First-principles data

Task: estimate the r²SCAN+rVV10 result for potassium gold telluride (KAuTe) (Pmma, #51).
Answer: density ρ 6.13 g/cm^3 and cohesive energy per atom 3.13 eV atom⁻¹

Task: estimate the r²SCAN+rVV10 result for BiSnGeO5 (P1).
Answer: average volume per atom 12.4 Å³ per atom

Q: What does HSE06 hybrid DFT give for calcium beryllium oxide (CaBe3O4) (Ama2, #40)?
A: The average volume per atom is 9.6 Å³ per atom.

Q: What does r²SCAN+rVV10 give for TiRuTeO7 (P21212)?
A: The largest site-resolved magnetic moment is 1.06 μ_B, the saturation magnetization is 0.00 T, the magnitude of the spin polarisation P at the Fermi energy is 0.00 % and the energy change from FM to the most stable non-FM ordering is -151 meV per magnetic atom.

Q: What does r²SCAN+rVV10 give for sodium scandium telluride (NaScTe2) (R-3m, #166)?
A: The average volume per atom is 28.4 Å³ per atom.

Q: What does a learned potential, at 300 K with vibrations, on a structure that the potential relaxed and DFT didn't give for BeSiN2 (Pmc21, #26)?
A: The finite-temperature volume V at 300 K (MLIP, vibrations included) is 8.34 Å³ per atom.
As measured, BeSiN2 (Pna21) has a volume of 8.36 Å³/atom (diffraction).

Q: What does r2SCAN meta-GGA give for manganese zinc germanide (Mn3Zn2Ge5) (Cmcm, #63)?
A: The average volume per atom is 17.3 Å³ per atom.

Task: estimate the r2SCAN meta-GGA result for magnesium zinc oxide (MgZn2O3) (Immm, #71).
Answer: shear modulus 90 GPa and Young's modulus 231 GPa

Q: What does DFT (PBEsol) give for technetium manganese carbide (TcMn2C) (Pnma, #62)?
A: The E_f is -0.08 eV atom⁻¹.

Task: estimate the G0W0 from r²SCAN result for VB2O4 (C2/c, #15) (start: r²SCAN).
Answer: fundamental gap from single-shot GW on top of r²SCAN 4.62 eV, minimum spin-conserving direct band gap (r2SCAN+G0W0) 4.64 eV, CBM spin splitting (G0W0, r²SCAN starting point) 0.00 eV and exchange splitting of the valence band maximum from G₀W₀ on top of r²SCAN 0.00 eV

Task: estimate the r2SCAN meta-GGA result for hafnium manganese cobalt silicide (HfMn3Co8Si4) (Pm-3m, #221).
Answer: calculated electronic band gap 0.00 eV

Task: estimate the diffusion Monte Carlo on cohesion (with LDA's fixed nodes, against r²SCAN) result for LiAsN2 (I-42d, #122).
Answer: DMC correction to the cohesive energy 0.14 eV atom⁻¹

Q: What does r2SCAN meta-GGA give for the intermetallic ScPt2Zn (111) surface (Fm-3m, #225)?
A: The γ_surf is 1.51 J m⁻².

Task: estimate the r²SCAN+U result for Ni2VO4 (I41/amd).
Answer: E_f -1.75 eV atom⁻¹

Task: estimate the r2SCAN meta-GGA result for Rb2GeF6 (P4/mmm, #123).
Answer: density ρ 3.97 g/cm^3, formation energy with respect to competing phases 283 meV per atom and cohesive energy per atom 3.90 eV atom⁻¹

Task: estimate the r²SCAN+rVV10 result for zinc-blende GeSi (F-43m).
Answer: average volume per atom 21.2 Å³ per atom

Task: estimate the r2SCAN meta-GGA result for the (10-4) surface plane of cobalt silicide (CoSi) (P21/c, #14) (no spin).
Answer: γ_surf 2.08 J m⁻²

Task: estimate the r2SCAN meta-GGA result for Cu5Si2S (I4/mmm, #139).
Answer: E_f 0.11 eV atom⁻¹

Q: What does r2SCAN meta-GGA give for cobalt rhodium silicide (Co2RhSi) (Cmcm, #63)?
A: The density ρ is 8.74 g/cm^3, the formation energy with respect to competing phases is 144 meV per atom, the cohesive energy per atom is 5.18 eV atom⁻¹ and the DOS(EF) is 0.60 per eV per atom.

Q: What does r2SCAN meta-GGA give for intermetallic Fe5Al6 (Immm, #71)?
A: The density ρ is 5.02 g/cm^3, the formation energy with respect to competing phases is 48 meV per atom, the cohesive energy per atom is 4.28 eV atom⁻¹ and the DOS(EF) is 0.40 per eV per atom.

Task: estimate the r2SCAN meta-GGA result for nitratine (NaNO3).
Answer: net magnetic moment μ 0.00 μB per atom

Task: estimate the r2SCAN meta-GGA result for Ti4CN (P21/c).
Answer: density ρ 4.74 g/cm^3, formation energy with respect to competing phases 0 meV per atom, cohesive energy per atom 6.30 eV atom⁻¹ and DOS(EF) 0.53 per eV per atom

Task: estimate the AMSET (on r²SCAN's bands) result for MgGaAlSnAs4 (I-4) (light: sun, lifetime: 1, gap: HSE06, bands: semilocal).
Answer: electron mobility μn in the solar cell 2068.7 cm2/V·s and hole mobility (μh) of the cell's absorber 155.4 cm2/V·s

Q: What does HSE06 hybrid DFT give for BeSi2O5 (Pmmn, #59)?
A: The calculated min. direct gap is 7.61 eV, the density ρ is 3.77 g/cm^3 and the formation energy with respect to competing phases is 309 meV per atom.

Task: estimate the r2SCAN meta-GGA result for Ti4O3N2 (Immm).
Answer: net magnetic moment μ 0.00 μB per atom

Task: estimate the r²SCAN+rVV10 result for Zn4As2Se (P3m1, #156).
Answer: calculated min. direct gap 0.49 eV

Task: estimate the r2SCAN meta-GGA result for CaAl2SiC3 (Pnma, #62).
Answer: B0 145 GPa

Task: estimate the r²SCAN+U+rVV10 result for lanthanum vanadium fluoride (LaVF7) (P21/c, #14).
Answer: density ρ 4.95 g/cm^3 and formation energy with respect to competing phases 26 meV per atom

Q: What does r2SCAN meta-GGA give for Ru2SiO6 (P42/mnm, #136)?
A: The density ρ is 6.27 g/cm^3, the formation energy with respect to competing phases is 109 meV per atom and the cohesive energy per atom is 5.50 eV atom⁻¹.

Task: estimate the r²SCAN+rVV10 result for 1T-MoS2.
Answer: E_f -0.70 eV atom⁻¹
In experiments on MoS2 (P63/mmc), the formation enthalpy is -276 kJ/mol.

Task: estimate the DFT (PBEsol) result for the (101) surface of Zn2SiO4 (I-42d).
Answer: γ_surf 1.04 J m⁻²

Task: estimate the r2SCAN meta-GGA result for barium chromium molybdenum telluride (BaCrMoTe4) (P-1, #2).
Answer: net magnetic moment μ 0.00 μB per atom